With HSE, we obtain for AsCaCu (P6$_3$/mmc, No. 194) a calculated minimum vertical gap between the valence and conduction bands of 1.28 eV.
Calculations on Ba$_3$Cl$_2$O$_5$Sc$_2$ (I4/mmm, No. 139) with HSE yield a calculated minimum vertical gap between the valence and conduction bands of 5.45 eV.
Calculations on As$_2$CaZn$_2$ (P$\bar{3}$m1, No. 164) with HSE yield a calculated minimum vertical gap between the valence and conduction bands of 1.32 eV.
Calculations on Cs$_2$F$_6$KLa (Fm$\bar{3}$m, No. 225) with HSE yield a calculated minimum vertical gap between the valence and conduction bands of 8.15 eV.
With HSE, we obtain for AuBr$_4$CoSe$_2$ (Cc, No. 9) a calculated minimum vertical gap between the valence and conduction bands of 1.69 eV.
With HSE, we obtain for CdCl$_2$Cs$_2$I$_2$ (I4/mmm, No. 139) a calculated minimum vertical gap between the valence and conduction bands of 3.41 eV.
With HSE, we obtain for BiBO3 (R3c) a calculated minimum vertical gap between the valence and conduction bands of 4.69 eV, a calculated E$_g$ (with SOC) of 3.36 eV, a mass density of 6.73 g/cc and an E$_{hull}$ (compound itself excluded from the hull) of 19 meV atom⁻¹.
Calculations on Cl$_6$K$_2$Pb (P2$_1$/c, No. 14) with HSEsol yield a calculated minimum vertical gap between the valence and conduction bands of 3.08 eV, a calculated E$_g$ (with SOC) of 3.04 eV, a mass density of 3.13 g/cc and an E$_{hull}$ (compound itself excluded from the hull) of -30 meV atom⁻¹.
In the lab, Na3PS4 (P-421c) shows a band gap of 4.05 eV (powder, UV-vis diffuse reflectance). Calculations on tetragonal Na3PS4 (P-421c) with r²SCAN yield a calculated minimum vertical gap between the valence and conduction bands of 2.67 eV.
With HSE, we obtain for Br$_4$Si (P2$_1$/c, No. 14) a calculated minimum vertical gap between the valence and conduction bands of 5.46 eV.
With HSE, we obtain for HgPt2I6 (P-1) a calculated minimum vertical gap between the valence and conduction bands of 2.13 eV.
With HSE, we obtain for AuP (Cmcm, No. 63) a calculated minimum vertical gap between the valence and conduction bands of 0.84 eV.
Calculations on Fe$_2$Na$_3$O$_6$ (C2, No. 5) with r²SCAN yield a calculated minimum vertical gap between the valence and conduction bands of 0.72 eV.
With r²SCAN, we obtain for CeThO4 (P4/mmm) a calculated minimum vertical gap between the valence and conduction bands of 2.03 eV.
With HSE, we obtain for FLuO (F$\bar{4}$3m, No. 216) a calculated minimum vertical gap between the valence and conduction bands of 7.53 eV.
Calculations on Br$_6$K$_2$Sn (P2$_1$, No. 4) with HSE yield a calculated minimum vertical gap between the valence and conduction bands of 2.84 eV.
When O3W (P21/c) is measured, the smallest direct gap is 3.5 eV (direct optical gap, photoelectrochemical). With HSE, we obtain for O$_3$W (Pnma, No. 62) a calculated minimum vertical gap between the valence and conduction bands of 3.60 eV.
Calculations on LuO$_2$Tl (R$\bar{3}$m, No. 166) with HSE06+D3 yield a calculated minimum vertical gap between the valence and conduction bands of 2.15 eV, a mass density of 10.87 g/cc and an E$_{hull}$ (compound itself excluded from the hull) of 95 meV atom⁻¹.
With HSE, we obtain for Ba2LaGaS5 (Ima2) a calculated minimum vertical gap between the valence and conduction bands of 2.93 eV.
With HSE, we obtain for Cl$_3$OW (P$\bar{4}$2$_1$m, No. 113) a calculated minimum vertical gap between the valence and conduction bands of 1.43 eV.
With r²SCAN0, we obtain for layered perovskite F$_4$MgRb$_2$ a calculated minimum vertical gap between the valence and conduction bands of 10.07 eV, a mass density of 4.04 g/cc and an E$_{hull}$ (compound itself excluded from the hull) of -10 meV atom⁻¹.
Experimentally, In0.5Ga0.5P (R3m) has a band gap of 1.8 eV (CuPt-ordered, 298 K, spontaneously ordered sample, approximate value). With HSE, we obtain for CuPt-ordered In$_{0.5}$Ga$_{0.5}$P a calculated minimum vertical gap between the valence and conduction bands of 1.54 eV.
With GGA-PBE, we obtain for Ca3LaBi3 (R3c) a calculated minimum vertical gap between the valence and conduction bands of 0.55 eV.
Calculations on AgLu$_2$NbO$_6$ (R3, No. 146) with HSE yield a calculated minimum vertical gap between the valence and conduction bands of 4.54 eV and a mass density of 8.12 g/cc.
Calculations on Cr$_3$O$_8$Tl (C2/m, No. 12) with r²SCAN yield a calculated minimum vertical gap between the valence and conduction bands of 1.58 eV.
Calculations on ordered AgSe$_{3.5}$S$_{5.5}$ (P1, No. 1) with GGA-PBE yield a calculated minimum vertical gap between the valence and conduction bands of 1.51 eV.
With r²SCAN0, we obtain for Na2ZrF6 (P312) a calculated minimum vertical gap between the valence and conduction bands of 10.52 eV, a mass density of 3.21 g/cc and an E$_{hull}$ (compound itself excluded from the hull) of 54 meV atom⁻¹.
Calculations on F$_4$HgRb$_2$ (I4/mmm, No. 139) with HSE yield a calculated minimum vertical gap between the valence and conduction bands of 5.21 eV and a mass density of 5.04 g/cc.
With r²SCANh, we obtain for AlF$_7$KLa (P2$_1$, No. 4) a calculated minimum vertical gap between the valence and conduction bands of 8.87 eV, a mass density of 4.09 g/cc and an E$_{hull}$ (compound itself excluded from the hull) of 22 meV atom⁻¹.
With r²SCAN+rVV10, we obtain for MgMn4ZnAs4 (I-42m) a calculated minimum vertical gap between the valence and conduction bands of 0.90 eV.
Calculations on HfLi$_2$N$_2$ (P$\bar{3}$m1, No. 164) with HSE yield a calculated minimum vertical gap between the valence and conduction bands of 3.86 eV.
Experimentally, Cs2Hg3S4 (Ibam) has a band gap of 2.81 eV (direct). With r²SCAN+rVV10, we obtain for Cs2Hg3S4 (Ibam) a calculated minimum vertical gap between the valence and conduction bands of 2.27 eV.